First-principles data

Formula & Symmetry & Case & Method & Remark & Computed electronic band gap [eV] & experiment \\
\hline
AlSe & R-3m & on the lattice of AlTe & vdW-DF2 & - & 0.30 & - \\
rhombohedral Sr$_2$AuO$_2$Cl & R$\bar{3}$m, rhombohedral & - & HSE06 & - & 3.82 & - \\
tetragonal Cu$_2$PS$_4$ & I$\bar{4}$2m, tetragonal & (001) biaxial strain, ε = -1.2% & HSE06 & doubtful: it relaxed to a cell whose proportions differ from the given one's by over 8% & 0.00 & - \\
AlSiCN & P3m1 & at 4 GPa & evGW0@r2SCAN & - & 4.89 & - \\
SrCd5 & P6/mmm & - & HSE06 & - & 0.00 & - \\
anticotunnite lithium oxide & - & (001) biaxial strain, ε = -2.4% & AM05 & - & 6.06 & unstrained Li2O (Fm-3m): band gap 8.0 eV \\
Li2HfF6 & P-31m & - & GW (G0W0 from HSE06) & - & 12.54 & - \\
rhombohedral CuAuV$_2$O$_6$ & R3, rhombohedral & - & HSE06 & - & 1.93 & - \\
NaGaSi & P63/mmc & - & r2SCAN & - & 0.44 & - \\
zinc-blende boron phosphide & - & under +4.5% shear between [110] and [001] & r2SCAN+D4 & - & 1.10 & unstrained BP (F-43m): band gap 2.1 eV \\
orthorhombic cobalt monosilicide (CoSi) & Pnma, orthorhombic & uniaxial ε_[010] = +1%, ε$_⊥$ = 0 & HSE06 & - & 0.00 & - \\
monoclinic Pb$_2$TeSe$_6$ & C2/m, monoclinic & - & HSEsol & - & 0.00 & - \\
rhombohedral lanthanum ferrite & - & under uniaxial strain of -3% in the [0001] direction & HSE06 & doubtful & 1.73 & - \\
rhombohedral InRhTe$_2$ & R$\bar{3}$m, rhombohedral & - & HSE06 & - & 0.00 & - \\
orthorhombic GaAl$_2$As$_3$ & Imm2, orthorhombic & - & DSH & - & 2.16 & - \\
trigonal GaAlAsBi & P3m1, trigonal & - & TASK & - & 0.35 & - \\
HgZn4Te4S & I-4 & - & r2SCAN & - & 1.33 & - \\
monoclinic ordered La$_2$GaSi$_{1.5}$Ge$_{1.5}$ & C2, monoclinic & - & HSE06 & - & 0.00 & - \\
monoclinic Zr$_2$GaN & Cm, monoclinic & - & HSE06 & - & 0.00 & - \\
ZrPd2Al & Immm & - & HSE03 & - & 0.00 & ZrPd2Al (Heusler, Fm-3m): band gap 0 eV (a metal, no gap) \\
MnAg2AuS4 & I-42m & +1% biaxial strain in the (001) plane, other dimensions held & HSE06 & - & 0.00 & - \\
CoAlSi & P4/nmm & - & r2SCAN+rVV10 & - & 0.00 & - \\
monoclinic ScInSb$_2$Se$_6$ & Pm, monoclinic & - & HSE06+D3(BJ) & - & 0.30 & - \\
CsRbAu2Br2F4 & Cm & on the lattice of CsRbAu2Cl2F4 & HSE06 & - & 2.16 & - \\
tetragonal ordered In$_{0.25}$Al$_{0.75}$Sb & I4/mmm, tetragonal & - & HSE06 & - & 0.00 & - \\
La2CrMoO8 & C2 & +3% uniaxial strain along [001] & PBEsol+DMFT & - & 0.94 & - \\
tetragonal ordered Sn$_{0.5}$Si$_{0.5}$O$_2$ & I$\bar{4}$, tetragonal & under 7.5 GPa pressure & HSE06 & - & 4.80 & - \\
tetragonal silicon disulfide & - & (110) biaxial strain, ε = +1.6% & PBEsol+D3(BJ) & - & 3.10 & - \\
trigonal ordered Ge$_{0.5}$SiSn$_{0.5}$C & P3m1, trigonal & under +1.8% shear between [1$\bar{1}$00] and [11$\bar{2}$0] & r2SCAN+D3(BJ) & - & 0.00 & - \\
BaHfAu2Ga2 & P-6m2 & - & HSE06 & - & 0.00 & - \\
tetragonal mercurous fluoride (HgF) & I4/mmm, tetragonal & under 2 GPa pressure & HSE06+D3 & doubtful: two programs disagree under rVV10 & 2.09 & - \\
SiSn & P3m1 & +1.2% biaxial strain in the (10-10) plane & PBEsol & - & 0.00 & - \\